When ScAg2 [#139] (+1% uniaxial deformation along [110]) is calculated with PBE, the calculated energy gap is 0.00 eV. We ran GW (G₀W₀@PBE) on ordered SnS1.5Te0.5 [#5] and found that its calculated minimum vertical band gap is 2.493 eV. We ran mBJ on 24R-carborundum and found that its m_h* (harmonic average over directions) is 0.619 mₑ. Experiment gives SiC (4H, P63mc) a hole mass of 1 m_e (300 K). When Bi2FeAlO6 [C2/m] is calculated with AM05, the density of states N(E) averaged over approximately E_F ± 0.2 eV is 0.309 states/eV per atom and the electron spin polarization in an energy window around E_F is -59.17 %. When PtS2 (platinum(IV) sulfide) [#186] is calculated with PBE+D3(BJ), the lowest ω_opt(Γ) (< 0 if imaginary) is 31.63 cm^-1. We ran LDA on ordered Mg0.25Cd0.75O [#156] (+1% uniaxial deformation along [0001]) and found that its atomic volume is 14.7 Å3/atom. When Cs2RbAsBr6 [Fm-3m] (+0.5% biaxial strain in the (001) plane) is calculated with r2SCAN, the m_h* (harmonic average over directions) is 1.185 mₑ, the E_strain is 0.178 meV per atom and the direction-averaged in-plane stress σ_ip (positive for tension) is 0.201 GPa. When Nb4TiCN4 [#160] (5 GPa) is calculated with PET-OMat-S (machine-learned potential), the atomic volume is 10.7 Å3/atom. We ran PBEsol on Co2Si (dicobalt silicide) [#139] and found that its atomic volume is 10.4 Å3/atom. When Co2Si (Pnma) is measured, the volume is 10.89 Å³/atom (diffraction). We ran rVV10 on SnGeSb4Te8 [#166] (+0.8% uniaxial deformation along [11-20]) and found that its c lattice constant is 83.14 Å, its crystallographic density D_x is 6.033 g/cc, its mean nearest-neighbour (NN) spacing is 3.087 Å, its shortest Te nearest-neighbour distance is 3.053 Å and its d_max from Te to its first coordination shell is 3.256 Å. When Ni3PdGeSi3 [#6] is calculated with PBEsol, the crystallographic density D_x is 7.091 g/cc, the mean nearest-neighbour (NN) spacing is 2.318 Å, the a-axis length is 5.322 Å, the cell parameter along the b axis is 3.364 Å, the c lattice constant is 5.747 Å and the interaxial angle β in the conventional cell is 90.35 deg. When Mg2CdZn3O6 [#8] is calculated with r2SCAN, the atomic volume is 12.5 Å3/atom. We ran PBE+D3(BJ) on Cu2CdGeO4 [#164] and found that its atomic volume is 11.6 Å3/atom. When InCl (indium monochloride) [#63] (-2.4% uniaxial deformation along [010]) is calculated with PBEsol, the a-axis length is 4.266 Å, the cell parameter along the b axis is 11.61 Å, the c lattice constant is 4.406 Å, the crystallographic density D_x is 4.576 g/cc, the mean nearest-neighbour (NN) spacing is 2.807 Å and the shortest In nearest-neighbour distance is 2.807 Å. In the lab, unstrained InCl (red, Cmcm) shows a density of 4.18 g/cm³ (298 K). We ran PBEsol on ordered NbAs0.5P0.5 [#8] and found that its relative energy vs. Cc ordering is 5.077 meV per atom. When Li2MnV3O8 [#186] is calculated with r2SCAN, the magnetic moment per atom is 0.57 Bohr magnetons per atom.